Zr$_2$Sn in P4/nmm, same cell size and shape as Zr$_2$Ge by LDA -> calculated E$_{gap}$ 0.00 eV
SnSi4Ge4C in Cm, +0.75% biaxial strain in the (100) plane by PBEsol -> calculated E$_{gap}$ 0.00 eV
Pd$_2$SbTe$_3$ in P$\bar{3}$m1 by HSE06 -> calculated E$_{gap}$ 0.00 eV
IrRu in I4$_1$/amd by PBEsol+DMFT -> calculated E$_{gap}$ 0.00 eV
Ti$_5$Ga$_6$ in Cmmm by PBEsol -> calculated E$_{gap}$ 0.00 eV
In$_3$Ga$_3$P$_5$As in P3m1, uniaxially strained by +1% along [1$\bar{1}$00] by HSE06@PBE -> calculated E$_{gap}$ 1.26 eV
tin(II) sulfide (SnS) in Pm$\bar{3}$m by mBEEF -> calculated E$_{gap}$ 0.00 eV; vs lab value: SnS (orthorhombic, Pnma): band gap = 1.08 eV (single crystal, 300 K, indirect, optical absorption)
gray arsenic, uniaxially strained by +4.5% along [11$\bar{2}$0] by HSE06+D3(BJ) -> calculated E$_{gap}$ 0.00 eV; vs lab value: unstrained As (amorphous): band gap = 1.18 eV (300 K)
ordered SnSe$_{0.25}$S$_{0.75}$ in Cm, Cm chemical order, 50% hetero-pairs by LDA -> calculated E$_{gap}$ 0.25 eV; vs lab value: SnSe0.25S0.75 (alloy, orthorhombic, Pnma): smallest direct gap = 1.2 eV (film, UV-Vis transmission)
LaZrCo$_2$Ge$_2$ in P$\bar{3}$m1 by HSE06 -> calculated E$_{gap}$ 0.00 eV
ZrScTi2V2Ru2 in P-4m2 by HSEsol -> calculated E$_{gap}$ 0.00 eV
ZrPd$_5$Ga in P4/mmm, uniaxially strained by -2% along [001] by PBEsol -> calculated E$_{gap}$ 0.00 eV
Pb$_2$Sn$_2$HgS$_5$ in Cm, (001) biaxial strain, ε = +1.5% by HSE06 -> calculated E$_{gap}$ 0.94 eV
C18H8N4O2 in C2/m by HSE06+D3 -> calculated E$_{gap}$ 2.87 eV
CaNaAuGeS4 in C2, -4.5% biaxial strain in the (010) plane, other dimensions held by HSE06 -> calculated E$_{gap}$ 2.60 eV
TiCl2 in Fmm2, +0.5% biaxial strain in the (010) plane by HSE06+D3 -> calculated E$_{gap}$ 1.32 eV
NbRu$_5$Al$_4$ in P4/mmm, at a pressure of 1.5 GPa by LAK -> calculated E$_{gap}$ 0.00 eV
YAuPb in P63/mmc by HSE06 -> calculated E$_{gap}$ 0.00 eV
Rb$_2$ZnPo$_2$ in Ibam by N12 -> calculated E$_{gap}$ 1.16 eV
pentatungsten trisilicide (W$_5$Si$_3$) in I4/mcm, at a pressure of 12 GPa by HSE06 -> calculated E$_{gap}$ 0.00 eV; vs lab value: W5Si3 (I4/mcm) at ambient pressure: band gap = 0 eV (a metal, no gap)
Hf$_4$TiV in Amm2 by r2SCAN+rVV10 -> calculated E$_{gap}$ 0.00 eV
C$_{10}$H$_{18}$ in P2$_1$/c by TM -> calculated E$_{gap}$ 6.04 eV
Au$_3$In in Pmmn, shear strain of +2.25% between the [010] and [100] directions by vdW-DF3-opt2 -> calculated E$_{gap}$ 0.00 eV
Ta$_2$Nb$_2$VN$_5$ in P$\bar{6}$m2 by HSE06 -> calculated E$_{gap}$ 0.00 eV
Hf$_2$Co$_3$Ge in P6$_3$/mmc by HISS -> calculated E$_{gap}$ 0.00 eV
Pb$_9$Sb$_8$S$_{21}$ in C2/c, shear strain of +3.38% between the [100] and [010] directions by r²SCAN -> calculated E$_{gap}$ 1.74 eV; vs lab value: unstrained Pb9Sb8S21 (C2/c): band gap = 1.5 eV (powder, diffuse reflectance absorption edge)
C$_2$N$_4$O$_4$S$_3$ in C2/c by GW (G₀W₀@r2SCAN) -> calculated E$_{gap}$ 3.98 eV
TiPt$_2$Al$_5$ in I4/mmm, uniaxially strained by -1.2% along [100] by MN12-L -> calculated E$_{gap}$ 0.00 eV
Hg2SSe in R3m, R3m order with 12% unlike pairs by PBEsol+D3 -> calculated E$_{gap}$ 0.00 eV
V$_4$RhPt in F$\bar{4}$3m, (001) biaxial strain, ε = +3.6% by HSE06 -> calculated E$_{gap}$ 0.00 eV
C9H6FeO8 in P-1, at 0.5 GPa by LDA -> calculated E$_{gap}$ 2.17 eV
BaYZn2Ga2 in P-3m1 by optB88-vdW -> calculated E$_{gap}$ 0.00 eV